r2SCAN+rVV10 gives Fe3Ge (space group Fm-3m) a density of states within about 0.4 eV of the Fermi level of 0.774 states/eV per atom, a spin polarisation near the Fermi level of -49.19 % and a largest spin moment on one atom of 2.680 μB. As measured, Fe3Ge (Pm-3m) has an ordered moment of 2.2 μB (for Fe, magnetization and Mossbauer spectroscopy). HISS gives Hf3Zr3P2As2 (space group Cm) a density of states within about 0.4 eV of the Fermi level of 0.331 states/eV per atom and an energy of mixing from Hf3PAs and Zr3PAs in the Cmcm structure of -1.080 meV/atom. BEEF-vdW predicts that a neutral Ag-site vacancy in SrLaAg2Ge2 (space group P-3m1) (cell size N_atoms = 24) has a density of states within about 0.4 eV of the Fermi level of 0.664 states/eV per atom. AM05 gives a Si-on-Pd substitution in CsCl-type PdIn (substituted fraction x = 1/16) a density of states within about 0.4 eV of the Fermi level of 0.339 states/eV per atom. DFT-HSE06 gives a Zn-on-Ga substitution in Ca2Mg3Ga (space group R-3m) (substituted fraction x = 1/4) a density of states within about 0.4 eV of the Fermi level of 0.496 states/eV per atom. DFT-r2SCAN gives Cu8Li5Zn (space group C2/m) a density of states within about 0.4 eV of the Fermi level of 0.277 states/eV per atom and an energy of mixing from Cu4Zn3 and Cu4Li3 in the Immm structure of -19.88 meV/atom. r2SCAN+SOC gives neutral Ga on the Cu site (next to 8 Cu and 4 Ga) in AuCu5Ga2 (space group I4/mmm) (cell size N_atoms = 32) a density of states within about 0.4 eV of the Fermi level of 0.283 states/eV per atom. DFT-PBEsol gives a neutral Cu vacancy (site 1 of 7) in Cu14ZnGe (space group Amm2) (48-atom cell) a density of states within about 0.4 eV of the Fermi level of 0.316 states/eV per atom. DFT-PBEsol predicts that L12 SnNi3 (space group Pm-3m) has a density of states within about 0.4 eV of the Fermi level of 0.849 states/eV per atom, a shear modulus (Hill average) of 88.44 GPa, a Young's modulus (Hill average) of 229.5 GPa, an elastic constant C11 of 274.8 GPa, an elastic constant C12 of 146.1 GPa and an elastic constant C44 of 109.4 GPa. DFT-PBEsol gives neutral Si on the Au site in Mn4AuSiC2 (space group P-6m2) (cell size N_atoms = 32) a density of states within about 0.4 eV of the Fermi level of 0.722 states/eV per atom, a spin polarisation near the Fermi level of -17.85 %, a net spin moment of the cell of 28.1 μB and a largest spin moment on one atom of 2.080 μB. HISS gives BaAuGe (space group P63/mmc) a density of states within about 0.4 eV of the Fermi level of 0.593 states/eV per atom. vdW-DF predicts that Ir substituting for Cu in AgCu (space group R-3m) (1 in 16) has a density of states within about 0.4 eV of the Fermi level of 0.294 states/eV per atom. HISS predicts that a Sb-on-Au substitution in TiAu4 (space group C2/m) (substituted fraction x = 1/24) has a density of states within about 0.4 eV of the Fermi level of 0.374 states/eV per atom. HLE17 gives Pt5S2Se6Te2 (space group P1) a density of states within about 0.4 eV of the Fermi level of 0.272 states/eV per atom. AM05 predicts that W2MoCrN4 (space group P-6m2) has a density of states within about 0.4 eV of the Fermi level of 0.533 states/eV per atom. rMS-RPBEl gives GaAl3N2As2 (space group Pm) a density of states within about 0.4 eV of the Fermi level of 0.041 states/eV per atom. DFT-HSE06 gives MoN (space group P63/mmc) a density of states within about 0.4 eV of the Fermi level of 0.299 states/eV per atom. DFT-PBEsol gives a neutral O interstitial in Mo5RuAgAl (space group Pmm2) (32-atom cell) a density of states within about 0.4 eV of the Fermi level of 0.578 states/eV per atom. DFT (LDA) predicts that a Cu-on-Ni substitution (9-fold site) in MgScNi (space group P31m) (substituted fraction x = 1/9) has a density of states within about 0.4 eV of the Fermi level of 0.870 states/eV per atom. rev-vdW-DF2 predicts that NbMoSe3Te (space group Imm2) has a density of states within about 0.4 eV of the Fermi level of 0.519 states/eV per atom. vdW-DF-C09 gives a Pt-on-Rh substitution (next to 1 P) in Rh2Ni2AsP (space group P4mm) (substituted fraction x = 1/8) a density of states within about 0.4 eV of the Fermi level of 0.296 states/eV per atom. r2SCAN+SOC predicts that a Ti-on-Zr substitution (site 2 of 2) in Zr2Ta2WC5 (space group Cm) (substituted fraction x = 1/6) has a density of states within about 0.4 eV of the Fermi level of 0.291 states/eV per atom. DFT (LDA) predicts that NpSbTe (space group P4/nmm) has a density of states within about 0.4 eV of the Fermi level of 2.423 states/eV per atom, a spin polarisation near the Fermi level of 89.59 % and a largest spin moment on one atom of 3.569 μB. DFT (LDA) predicts that a neutral Bi-site vacancy in Ca2SnBi4 (space group I4/mmm) (cell size N_atoms = 28) has a density of states within about 0.4 eV of the Fermi level of 0.486 states/eV per atom.